Calculated properties

Within PBEsol, trigonal B$_{3}$NP$_{2}$ (P3m1, trigonal) (remark: without LO-TO splitting) is found to have a highest zone-center phonon of 979 cm⁻¹.
orthorhombic NiPdGeSi (Pmn2$_{1}$, orthorhombic) was studied in SevenNet-0 (machine-learned potential) (remark: doubtful: it relaxed to a cell whose proportions differ from the given one's by over 8%), where its formation energy equals -0.43 eV per atom.
SiC (P63/mmc) was studied in LDA, where its density of states within about 0.2 eV of the Fermi level equals 0.112 states/eV per atom and its energy relative to the R3m structure equals 725.1 meV/atom.
As measured, MoSSe (P3m1) has a highest zone-centre phonon of 442 cm⁻¹ (film, 1 layer, 10 K, Raman). Within PET-OMat-S+D3(BJ) (machine-learned potential), hexagonal MoSSe (P6$_{3}$mc, hexagonal) (-0.8% axial strain in the [1$\bar{1}$00] direction) (remark: without LO-TO splitting) is found to have a highest zone-center phonon of 439 cm⁻¹.
Within rev-vdW-DF2, orthorhombic AlBN$_{2}$ (Pmma, orthorhombic) (4.5 GPa) is found to have a longest distance from N to its first shell of neighbours of 1.529 Å and a change in volume of -10.44 %.
Within PBE, MnP-type NiGe (+2% biaxial strain in (001), no Poisson relaxation) is found to have a computed band gap of 0.00 eV.
Within PBE, rhombohedral RuCo (R$\bar{3}$m, rhombohedral) (remark: doubtful: it includes the strain energy of another functional's geometry) is found to have a formation energy of 0.21 eV per atom.
FeCoSi4 (R-3m) was studied in optB88-vdW, where its volume equals 13.0 Å³ per atom.
Within r2SCAN+rVV10, trigonal ReW$_{3}$Se$_{4}$Te$_{4}$ (P3m1, trigonal) is found to have a formation energy of -0.22 eV per atom.
Within PBEsol, SrCaMg4 (P63mc) is found to have a volume of 29.0 Å³ per atom.
Within r2SCAN+SOC, orthorhombic RhCu$_{5}$Al$_{6}$ (Pmmm, orthorhombic) (remark: doubtful) is found to have a density of states within about 0.4 eV of the Fermi level of 0.213 states/eV per atom.
tetragonal Mg$_{2}$ZrTiO$_{6}$ (P4/mmm, tetragonal) (5 GPa) was studied in PBE (remark: without LO-TO splitting), where its highest zone-center phonon equals 909 cm⁻¹.
Mg2GeSiN4 (I-4) (at 10 GPa) was studied in PBEsol, where its lowest optical phonon at the zone centre (negative if imaginary) equals 272.6 cm⁻¹, its mean electronic relative permittivity equals 4.663, its long-wavelength refractive index (mean over directions) equals 2.159 and its birefringence (extraordinary less ordinary index) equals 0.086.
Within PBEsol, monoclinic Ta$_{3}$VO$_{10}$ (Pm, monoclinic) ((001) plane strained biaxially by +0.8%) is found to have a lattice constant a of 3.910 Å and a lattice constant b of 3.821 Å.
A freestanding sheet of InSe was studied in LDA, where its ionization energy equals 5.61 eV.
monoclinic Al$_{2}$Zr$_{2}$O$_{7}$ (C2/m, monoclinic) was studied in r2SCAN, where its electron effective mass equals 1.27 electron masses.